With r2SCAN+rVV10, we obtain for MgHg4Se5 (I-4m2, tetragonal) a cell volume per atom of 28.4 Å^3/atom.
In experiments on LaP (Fm-3m), the volume is 27.18 Å³/atom (diffraction). With r2SCAN+rVV10, we obtain for B1 LaP a cell volume per atom of 27.7 Å^3/atom.
With r2SCAN meta-GGA, we obtain for BeGeO3 (R-3c, rhombohedral) a cell volume per atom of 8.3 Å^3/atom.
With r2SCAN+rVV10, we obtain for Y2Pt2Te5 (C2/m, monoclinic) a cell volume per atom of 27.2 Å^3/atom.
Calculations on La2Cu2O5 (Pbam, orthorhombic) with r2SCAN+U yield a cell volume per atom of 12.7 Å^3/atom.
Experimentally, Co2ZrSn (Fm-3m) has a volume of 15.13 Å³/atom (diffraction). Calculations on full-Heusler Co2ZrSn with r2SCAN meta-GGA yield a cell volume per atom of 15.3 Å^3/atom.
Calculations on CdInSbTe (R3m) with r2SCAN+rVV10 yield a cell volume per atom of 34.7 Å^3/atom.
Calculations on Ti6Mn5Ir (Immm, orthorhombic) with r2SCAN meta-GGA yield a cell volume per atom of 13.7 Å^3/atom.
Calculations on GeMo2N4 (Pmn21) with r2SCAN meta-GGA yield a cell volume per atom of 10.8 Å^3/atom.
With r2SCAN+U, we obtain for MoAsO4 (Cc, monoclinic) a cell volume per atom of 12.9 Å^3/atom.
Calculations on VCu2Au (P4/mmm, tetragonal) with r2SCAN meta-GGA yield a cell volume per atom of 14.1 Å^3/atom.
Calculations on CrRu2Rh2 (R-3m, rhombohedral) with r2SCAN meta-GGA yield a cell volume per atom of 13.6 Å^3/atom.
Calculations on V3PdSb3 (P63/mmc) with r2SCAN+rVV10 yield a cell volume per atom of 19.0 Å^3/atom.
With HSE06+D3, we obtain for ScSn2SbS6 (Pmn21, orthorhombic) a cell volume per atom of 22.1 Å^3/atom.
With r2SCAN+U, we obtain for AlMo2(BO3)3 (C2/c, monoclinic) a cell volume per atom of 9.4 Å^3/atom.
With r2SCAN meta-GGA, we obtain for Na4CaTeI4 (I4/mmm, tetragonal) a cell volume per atom of 33.3 Å^3/atom.